Simulation summary

Within DFT (PBEsol), Co3 Fe2 Mn5 [P4/mmm] ((100) in-plane biaxial strain of -2%) is found to have a lattice parameter c of 13.72 angstrom, a density ρ of 8.706 g/cm^3, an average nearest-neighbor distance of 2.403 angstrom, a shortest Fe–X distance (X in the first shell) of 2.394 angstrom, a longest center-to-vertex distance in the Fe coordination polyhedron of 2.399 angstrom and a (100) out-of-plane strain of 2.546 %.
When unstrained MnN (I4/mmm) is measured, a = 2.994, c = 4.175 Å (synchrotron powder X-ray diffraction). Within DFT (PBEsol), MnN [I4/mmm] (-2% biaxial strain in the (100) plane) is found to have a lattice parameter c of 3.958 angstrom, a density ρ of 6.921 g/cm^3, an average nearest-neighbor distance of 1.979 angstrom, a shortest N–X distance (X in the first shell) of 1.979 angstrom, a longest center-to-vertex distance in the N coordination polyhedron of 2.045 angstrom and a (100) out-of-plane strain of 1.314 %.
Within DFT (r2SCAN), Ag1 Cu1 Hg1 Sn1 Te4 [I-4] ((001) in-plane biaxial strain of +1.5%) is found to have a lattice parameter c of 12.70 angstrom, a density ρ of 6.379 g/cm^3, an average nearest-neighbor distance of 2.676 angstrom, a shortest Te–X distance (X in the first shell) of 2.583 angstrom, a longest center-to-vertex distance in the Te coordination polyhedron of 2.890 angstrom and a (001) out-of-plane strain of -1.329 %.
Al3 Cu1 Ir3 [R3m] ((10-10) in-plane biaxial strain of -2.4%) was studied in DFT (r2SCAN), where its lattice parameter c equals 43.24 angstrom, its density ρ equals 12.53 g/cm^3, its average nearest-neighbor distance equals 2.542 angstrom, its shortest Al–X distance (X in the first shell) equals 2.492 angstrom, its longest center-to-vertex distance in the Al coordination polyhedron equals 2.797 angstrom and its (10-10) out-of-plane strain equals 1.691 %.